formula, symmetry, case, lab value, theory, theoretical band gap [eV]
BaFeP, P4/nmm, -, -, r²SCAN+SOC, 0.00
VIr2Zn, P4/mmm, "(110) surface, 9.9-Å-thick slab", -, HSEsol, 0.00
HfNb4N5, I4/m, "(100) surface, 10.5-Å-thick slab", -, HISS, 0.00
Cd2HgSSe2, Cmc2_1, -, -, sX-LDA, 0.94
Hf2Pd2Au, Cmcm, -, -, HSE03, 0.00
V3SnSe8, P-3m1, -, -, HSE06+D3(BJ), 0.00
Cu2GeSSe2, Cmc21, "(100) surface, 11.5 Å film", -, DFT-PBEsol, 0.46
W6Si3C2N, P2, -, -, LAK, 0.00
SrWGaO5, C2/c, "(010) surface, 9.1 Å film", -, DFT-PBEsol, 2.01
ScV2B6, P6/mmm, "(10-10) surface, 9.1-Å-thick slab", -, HSEsol, 0.00
AgCd2GaSe4, I-42m, "(100) surface, 6.0-Å-thick slab", "bulk AgCd2GaSe4 (Pmn21): band gap = 1.7 eV (293 K, optical absorption edge)", HISS, 2.44
InAl5Sb5As, Pm, -, -, HSE06@PBE, 1.33
MgTbNi, Cmcm, -, -, DFT-r2SCAN, 0.00
tetragonal YSi2, -, "(110) surface, 5.5-Å-thick slab", "bulk YSi2 (phase not stated): band gap = 0 eV (metallic, no gap)", DFT-PBEsol, 0.00
Au2Al, Fm-3m, "(110) surface, 17.0 Å film", "bulk Au2Al (phase not stated): band gap = 0 eV (metallic, no gap)", HSE03, 0.00
CdSn5Te2S4, C2/m, -, -, DFT-HSE06, 0.48
Mg3WN3, Cmcm, "(001) surface, 8.9-Å-thick slab", -, r²SCAN+D3(BJ)-ATM+SOC, 0.00
Mg6MnGa2, -, "(10-10) film, about 14 Å thick (on the ordered crystal's own axes), with Sn for the outermost Ga", -, DFT-HSE06, 0.00
Sc6RuGa2, P-62m, -, -, DFT-PBEsol, 0.00
Bi5Sb7, Cm, "(010) surface, 6.6-Å-thick slab", -, DFT-HSE06, 0.43
Co12NiPd3, P-6m2, -, -, DFT-r2SCAN, 0.00
Th2N2Se, P-3m1, -, -, HISS, 2.82
ordered CsBaAs0.5Sb0.5, P4mm, -, -, evGW0@r²SCAN, 1.67
Sr2Pd2Ga, Fdd2, "(100) surface, 10.1 Å film", -, DFT-HSE06, 0.00
TiRuRhZn, -, "thin film exposing the (110) face, ≈8 Å thick, Rh → Pd substitution at the outermost Rh sites", -, DFT-HSE06, 0.00
ordered Sc0.5Al0.5N, P4/nmm, -, -, HSEsol, 1.22
NiCo2Pt, P3m1, -, -, DFT-HSE06, 0.00
PoHgSe2, C2/m, "sheet, 4 layers", -, HSE06+D3, 1.07
Ta2Mo3S5Se5, Cm, -, -, SG4, 0.00
Sn2Ge3SeTe4, R3m, "(11-20) surface, 8.7 Å film", -, DFT-HSE06, 1.18
MgZn2O3, Pmn2_1, "(100) surface, 9.7-Å-thick slab", "MgZn2O3 (alloy, P63mc): band gap = 3.99 eV (film, optical transmission)", DFT-HSE06, 3.27
ordered Mg0.5Cd0.5Te, Cm, -, -, HLE16, 2.34